Simulation summary

## In$_7$As$_2$Sb$_5$ in R3m, rhombohedral, +0.75% [11$\bar{2}$0] uniaxial strain
r2SCAN results
theoretical E$_{gap}$: 0.00 eV

## Ca$_2$MgS$_3$ (calcium magnesium sulfide) in P$\bar{3}$m1, trigonal
GW (G₀W₀@LDA) results
theoretical E$_{gap}$: 4.35 eV

## CaMg$_2$P$_2$ (calcium magnesium phosphide) in P$\bar{3}$m1, trigonal, uniaxial ε_[0001] = -3.6%, ε$_⊥$ = 0
HSE06 results
theoretical E$_{gap}$: 1.88 eV

## Y-Hf-Pt-Ga compound YHfPt$_4$Ga$_2$ in P$\bar{6}$m2, hexagonal
WC results
theoretical E$_{gap}$: 0.00 eV

## Li2MgZnN2 in R3m, +3% shear strain between [11-20] and [1-100]
DSH results
theoretical E$_{gap}$: 3.10 eV

## GaAlNP in P3m1, trigonal, uniaxial ε_[11$\bar{2}$0] = -2.25%, ε$_⊥$ = 0
r2SCAN results
theoretical E$_{gap}$: 0.00 eV

## Ca$_2$Ru$_4$Ge$_2$AsP in Amm2, orthorhombic
SCAN+rVV10 results
theoretical E$_{gap}$: 0.00 eV

## Mg-Nb-V-Pb compound Mg$_6$NbV$_2$Pb$_3$ in C2/m, monoclinic
HSE06 results
theoretical E$_{gap}$: 0.00 eV

## MgHgO2 in R-3m
HSE06 results
theoretical E$_{gap}$: 3.20 eV

## Cd5HgS6 in P3m1
SOGGA11-X results
theoretical E$_{gap}$: 3.42 eV

## Xe in Pm$\bar{3}$n, cubic
vdW-DF2 results
theoretical E$_{gap}$: 5.42 eV
observed: Xe (solid, Fm-3m): band gap 9.32 eV (4.2 K, exciton absorption series limit)

## 2H-WSe2 in P63/mmc
HSE06+D3(BJ) results
theoretical E$_{gap}$: 1.49 eV
observed: band gap 1.2 eV (2H)